{"formula": "LiCoPO4", "sg": "Pnma", "case": "+1.5% uniaxial strain along [010]", "xc": "LDA", "max. atomic spin moment ms [μ_B]": 2.561, "experiment": "LiCoPO4 (Pnma): ordered moment 3.54 μB (for Co, at a low temperature, by neutron diffraction, on a single crystal)"}
{"formula": "Hg₂MgSTe₂", "sg": "Imm2", "xc": "TASK", "hole effective mass (harmonic mean over directions) [m₀]": 0.238}
{"formula": "TmCr₆Sb₆", "sg": "Cmcm", "xc": "PBE", "remark": "4f levels left out", "calculated E_CBM − E_VBM over the mesh k-points only (may exceed the true Eg, taken as 0 if below 0.1 eV) [eV]": 0.00}
{"formula": "Pb₂SnTiO₆", "sg": "P4mm", "case": "(001) biaxial strain, ε = -1.5%", "xc": "PET-OMat-S (machine-learned potential)", "E(ε) − E(0) [meV/atom]": 1.533, "mean biaxial stress (tension positive) [GPa]": -0.063}
{"formula": "Sr₄MgCr₃O₁₀", "sg": "I4̄m2", "xc": "CHGNet 0.3.0 (machine-learned potential)", "softest optical mode frequency at q = 0 (negative if unstable) [cm⁻¹]": -61.54}
{"formula": "CdZnO2", "sg": "P-4m2", "xc": "PBE", "lattice parameter a [Å]": 3.418, "lattice parameter c [Å]": 4.962, "calculated density [g cm⁻³]": 6.008, "avg. NN distance rNN [Å]": 2.066, "minimum nearest-neighbour distance for Cd [Å]": 2.217}
{"formula": "wurtzite SiGe", "sg": "P6₃mc", "xc": "PBE", "arithmetic mean of the Voigt and Reuss shear moduli [GPa]": 55.04, "Hill-averaged Young's modulus [GPa]": 132.6, "structural energy difference relative to the Imm2 form [meV/atom]": 24.34}
{"formula": "SrHfCu₁₀", "sg": "P6/mmm", "case": "(101̄0) biaxial strain, ε = +1.5%", "xc": "LDA", "E(ε) − E(0) [meV/atom]": 3.544, "mean biaxial stress (tension positive) [GPa]": 2.644}
{"formula": "K6ZnTe4", "sg": "P63mc", "xc": "PBE", "electron effective mass m* [m₀]": 0.27}
{"formula": "SnSi₄Ge₅", "sg": "I4̄m2", "case": "(001) biaxial strain, ε = +1.5%", "xc": "GFN1-xTB (tight binding)", "E(ε) − E(0) [meV/atom]": 3.362, "mean biaxial stress (tension positive) [GPa]": 1.478}
{"formula": "La2ScHf", "sg": "Pmm2", "xc": "PBE", "density of electronic states g(E) within roughly 0.2 eV on either side of the Fermi level [states/eV per atom]": 1.590, "mean Fermi velocity ⟨vF⟩ [10⁵ m/s]": 1.981}
{"formula": "Nb₂Mo₃", "sg": "C2/m", "case": "under uniaxial strain of +1% in the [100] direction", "xc": "r2SCAN+D3(BJ)", "calculated band-gap energy [eV]": 0.00}
{"formula": "KLaHfTiO₆", "sg": "F4̄3m", "case": "P = 9 GPa", "xc": "r²SCAN", "calculated lowest direct bandgap [eV]": 2.977}
{"formula": "epsilon-Lu₂S₃", "case": "under uniaxial strain of -1% in the [112̄0] direction", "xc": "PBEsol", "cell volume per atom [Å³/atom]": 23.1}
{"formula": "SrMgO₂", "sg": "Pnma", "xc": "PBE", "E_form [eV/atom]": -2.61}
{"formula": "In₂AlP₃", "sg": "P3m1", "xc": "GW (G₀W₀@PBE)", "calculated lowest direct bandgap [eV]": 1.768}